CrNi6Ag [No. 123] was studied in DFT-r2SCAN, where its spontaneous magnetization equals 0.29 T and its spin polarization at the Fermi level equals -53 %.
alpha-Co2SiO4 was studied in r2SCAN+U, where its modulus of rigidity equals 62.0 GPa, its elastic modulus (E) equals 163 GPa, its Poisson ratio (ν) equals 0.32, its calculated density equals 4.70 g/cm³, its bulk modulus B equals 146 GPa and its elastic anisotropy index Aᵁ equals 0.24. Measurements on it find a shear modulus of 62 GPa (ultrasonic resonance), a Poisson's ratio of 0.317 (300 K, isotropic aggregate average, from elastic constants), a density of 4.63 g/cm³ (orthorhombic, 298 K) and a bulk modulus of 148 GPa.
Within r2SCAN+U, NiAlCrO4 [No. 91] is found to have a pressure coefficient of the band gap dE_g/dP of 8.0 meV/GPa, a computed change in band gap per unit volumetric strain of -1.77 eV, a computed a_V (lowest direct gap) of -1.65 eV, a volume scaling exponent of the magnetic moment of 0.14 and a bulk modulus B of 222 GPa.
AgCoF3 [No. 167] was studied in r2SCAN+U, where its m_h* (ab plane) equals 5.7 m₀ and its m_h* along c equals 11 m₀.
Ba2Zn15Al2 [No. 166] was studied in DFT-r2SCAN, where its unscreened plasma frequency equals 3.45 eV, its √⟨v_F²⟩ equals 6.66 ×10⁵ m/s, its figure of merit ρ_0λ equals 30.0 ×10⁻¹⁶ Ω m², its minimum plasma frequency equals 3.23 eV, its maximum plasma frequency equals 3.84 eV and its resistivity × MFP along the best axis equals 24.2 ×10⁻¹⁶ Ω m².
MnCoPtGa [F-43m] was studied in DFT-r2SCAN, where its local magnetic moment on Mn equals 3.62 Bohr magnetons, its local magnetic moment on Co equals 1.51 Bohr magnetons, its local magnetic moment on Pt equals 0.22 Bohr magnetons and its local magnetic moment on Ga equals -0.07 Bohr magnetons.
Within DFT-HSE06, Yb(BH4)2 [No. 84] is found to have a computed band-gap energy of 3.36 eV.
Within DFT-r2SCAN, YPd7Ge2 [No. 139] is found to have a Re ε_r at 633 nm wavelength of 5.7 and a dielectric loss factor ε″ at 633 nm wavelength of 24.
Within DFT-r2SCAN, Y2Ni3AlGe4 [No. 115] is found to have a principal component of the electric field gradient at the yttrium site of 4.08 ×10²¹ V/m², an Y-site field-gradient asymmetry parameter of 0.08, a principal component of the electric field gradient at the aluminum site of -0.82 ×10²¹ V/m², an Al-site field-gradient asymmetry parameter of 0.00, a size of the Al NMR quadrupolar coupling C_Q of 2.91 MHz and a position of the highest-frequency peak in the aluminum NQR spectrum of 0.873 MHz.
Within r2SCAN+rVV10, C6H10N3O6PZn [No. 2] is found to have a cell volume per atom of 9.3 Å³ per atom. Experiment gives it a volume of 9.52 Å³/atom (100 K, diffraction).
PbMg3Cl8 [R-3m] was studied in r2SCAN+rVV10, where its cell volume per atom equals 24.5 Å³ per atom.
Within DFT-r2SCAN, Ca5Pd2 [No. 15] is found to have an elastic constant C11 of 44.9 GPa, an elastic constant C12 of 20.1 GPa, an elastic constant C13 of 24.9 GPa, an elastic constant C22 of 46.7 GPa, an elastic constant C23 of 27.0 GPa and an elastic constant C33 of 57.2 GPa.
Within DFT-r2SCAN, HfSiP [No. 129] is found to have a d_NN(Si–Si) of 2.49 Å and a minimum Hf–P interatomic distance of 2.64 Å.
Within DFT-r2SCAN, ZrTaAg [P4/nmm] is found to have an absorptive part ε_2 of the interband dielectric function averaged from 800 to 2500 nm of 27.
Within DFT-r2SCAN, ThRu2 [No. 227] is found to have an interband contribution to ε_2 at 0.5 eV of 122, an interband contribution to ε_2 at 0.75 eV of 113, an interband contribution to ε_2 at 1 eV of 82, an interband contribution to ε_2 at 1.25 eV of 79, an interband contribution to ε_2 at 1.5 eV of 36 and an interband contribution to ε_2 at 2 eV of 28.
Within r2SCAN+rVV10, LaPdBi2 [No. 139] is found to have a cell volume per atom of 27.0 Å³ per atom.
SnBrCl [Pnma] was studied in r2SCAN+rVV10, where its hole effective mass along b equals 1.0 m₀, its m_h* along a equals 1.2 m₀ and its m_h* along c equals 3.0 m₀.
CoPt2Ge4 [No. 12] was studied in DFT-r2SCAN, where its elastic constant C46 equals 25.6 GPa.
Ag2CrO5 [No. 15] was studied in DFT-HSE06, where its maximum magnitude of the atomic-sphere moment μ(O) equals 0.45 Bohr magnetons and its maximum magnitude of the atomic-sphere moment μ(Ag) equals 0.36 Bohr magnetons.
NiVSe4 [No. 10] was studied in r2SCAN+rVV10, where its spontaneous magnetization equals 0.13 T and its spin polarization at the Fermi level equals 41 %.
TiW2 [No. 139] was studied in DFT-r2SCAN, where its electronic DOS at the Fermi energy equals 0.97 per eV per atom.
Within DFT-r2SCAN, sillenite-type Bi12AlO20 is found to have a Re ε_r at 633 nm wavelength of 5.5 and a dielectric loss factor ε″ at 633 nm wavelength of 0.42.
Rb2AgLuCl6 [No. 225] was studied in r2SCAN+rVV10, where its m*_DOS (electrons) equals 0.36 m₀, its CB effective density of states at 300 K equals 5.5e+18 cm^-3, its energy separation to the next conduction band equals 0.66 eV, its effective mass of holes equals 1.1 m₀, its m_dh* equals 8.8 m₀ and its valence-band effective DOS at 300 K equals 6.6e+20 cm^-3.
K6PaO6 [No. 148] was studied in DFT-r2SCAN, where its pressure coefficient of the band gap dE_g/dP equals -6.9 meV/GPa, its computed change in band gap per unit volumetric strain equals 0.15 eV, its computed a_V (lowest direct gap) equals 0.02 eV, its volume scaling exponent of the magnetic moment equals 0.04 and its bulk modulus B equals 22.2 GPa.